Calculated properties

[PBEsol] Ba2O6PbTi (P4/mmm) (remark: doubtful: the gap is so narrow that the bands may be crossed or inverted): calculated electronic band gap = 0.13 eV
[r2SCAN+rVV10] AgCs2F6Ti (Fm-3m) (remark: doubtful: the average over energy may be far from the value at the Fermi level itself, and can even change the other way): near-Fermi-level density of states (DOS, window half-width ≈ 0.2 eV) = 0.768 states/eV per atom
[PBE+U] CrLiO3Rb (Cmcm): average volume per atom = 13.3 Å³ per atom
[PBE+D3(BJ)] ReS2Se2W (P-6m2): average volume per atom = 18.7 Å³ per atom
[PBEsol] MgZnSi2N4 (P21), -0.75% biaxial strain in the (001) plane: unit-cell parameter a = 5.213 angstrom, cell length b = 4.983 angstrom, lattice parameter c = 6.386 angstrom, density = 4.041 g/cm^3, mean nearest-neighbour (NN) spacing = 1.816 angstrom, minimum first-shell distance around Zn = 2.027 angstrom
[LDA] Mo5N6W (C2/m): near-Fermi-level density of states (DOS, window half-width ≈ 0.4 eV) = 0.463 states/eV per atom
[PBE] KMgSb (P4/nmm), -3% biaxial strain in the (001) plane: εzz (z normal to the (001) plane) = 2.315 %
[PBEsol] CN2Zr3 (P-3m1), +1.5% uniaxial strain along [1-100]: unit-cell parameter a = 3.286 angstrom, lattice parameter c = 7.906 angstrom, density = 7.109 g/cm^3, mean nearest-neighbour (NN) spacing = 2.283 angstrom, minimum first-shell distance around Zr = 2.273 angstrom, distance from Zr to its farthest first-shell neighbor = 2.347 angstrom
[PBE] CuAu-ordered GaInP2 (P-4m2): incompressibility = 67 GPa
[PBEsol] Cd2SSe (Cm), Cm order with 50% unlike pairs: enthalpy of formation = -0.60 eV per atom
[r2SCAN] Mg5PbS3Se3 (Cm): me* = 0.97 mₑ
[PBE] Li2ZnNbO4 (P-6m2), on the lattice of Li2ZnVO4: mean nearest-neighbour (NN) spacing = 1.919 angstrom, mean Nb-site bond distance (CN = 5) = 1.944 angstrom
[PBE0] MoS2Se2W (P-6m2), at 4 GPa: calculated direct gap Eg,dir = 1.956 eV [experiment: MoS2Se2W (alloy, P63/mmc): optical gap 1.74 eV (nanostructure, UV-Vis absorbance)]
[PBEsol] HfMo3N6Ti2 (P3m1), +1.6% biaxial strain in the (0001) plane: near-Fermi-level density of states (DOS, window half-width ≈ 0.4 eV) = 0.416 states/eV per atom, strain energy per atom = 8.950 meV per atom, mean in-plane normal stress in the tension-positive convention = 8.785 GPa
[PET-MAD-S 1.6 (machine-learned potential)] BO4P (P1), -2% biaxial strain in the (001) plane: strain energy per atom = 4.292 meV per atom, mean in-plane normal stress in the tension-positive convention = -3.574 GPa
[PBE] AsCu2Ru2Sb (P4mm), on the lattice of Cu2Fe2AsSb: mean nearest-neighbour (NN) spacing = 2.503 angstrom, mean Ru-site bond distance (CN = 12) = 2.669 angstrom
[PBEsol] Hf2Si4TiZr (Pm), +4.5% biaxial strain in the (001) plane: near-Fermi-level density of states (DOS, window half-width ≈ 0.2 eV) = 0.299 states/eV per atom, strain energy per atom = 53.49 meV per atom, mean in-plane normal stress in the tension-positive convention = 10.96 GPa
[PBEsol] YSi2NbO8 (I-4), +0.75% biaxial strain in the (100) plane: calculated electronic band gap = 2.73 eV
[PBE] CoMn3Si4 (R3), -3% uniaxial strain along [0001]: average volume per atom = 11.1 Å³ per atom
[r2SCAN] α-Th, started as fcc: average volume per atom = 32.4 Å³ per atom [experiment: volume 32.86 Å³/atom (diffraction)]
[PET-OMAD-S (machine-learned potential)] Ge6Si5Sn (Pm), +0.8% uniaxial strain along [100]: average volume per atom = 22.4 Å³ per atom
[PBEsol] TaSbO5 (I4mm): unit-cell parameter a = 5.297 angstrom, lattice parameter c = 9.255 angstrom, density = 4.895 g/cm^3, mean nearest-neighbour (NN) spacing = 1.902 angstrom
[PBEsol] AlO6Y3 (Cm), +2.4% biaxial strain in the (001) plane, other dimensions held (remark: doubtful): direction-averaged hole mass mh (harmonic mean) = 3.760 mₑ
[PBEsol] AlAs6Ga2In3 (P3m1) (remark: without LO-TO splitting): highest-frequency Γ mode without LO–TO splitting = 351 1/cm
[PET-OMat-S (machine-learned potential)] Ge3Ni2Pt2Si (Pm), +3% biaxial strain in the (001) plane: strain energy per atom = 15.19 meV per atom, mean in-plane normal stress in the tension-positive convention = 5.214 GPa
[LAK] NiAs-type FeTe, started as P63/mmc (remark: doubtful: it includes the strain energy of another functional's geometry): enthalpy of formation = 0.44 eV per atom
[PET-OMat-S (machine-learned potential)] Fe7Ni (C2/m) (remark: without LO-TO splitting): highest-frequency Γ mode without LO–TO splitting = 304 1/cm
[PBEsol] D022 Al3Ta, at 8 GPa: relative volume change = -5.044 %
[PBEsol] InN6Sc5 (Cmmm), -2% biaxial strain in the (001) plane: unit-cell parameter a = 4.407 angstrom, cell length b = 13.24 angstrom, lattice parameter c = 4.553 angstrom, density = 5.295 g/cm^3, mean nearest-neighbour (NN) spacing = 2.177 angstrom, minimum first-shell distance around Sc = 2.134 angstrom
[PBE] Ag3AuCl4 (P-43m): enthalpy of formation = -0.32 eV per atom
[revTPSS] Al2O6SrZr (P4/mmm): me* = 0.58 mₑ
[GW (G0W0@PBE)] Cd2SeTe (P3m1): calculated direct gap Eg,dir = 0.703 eV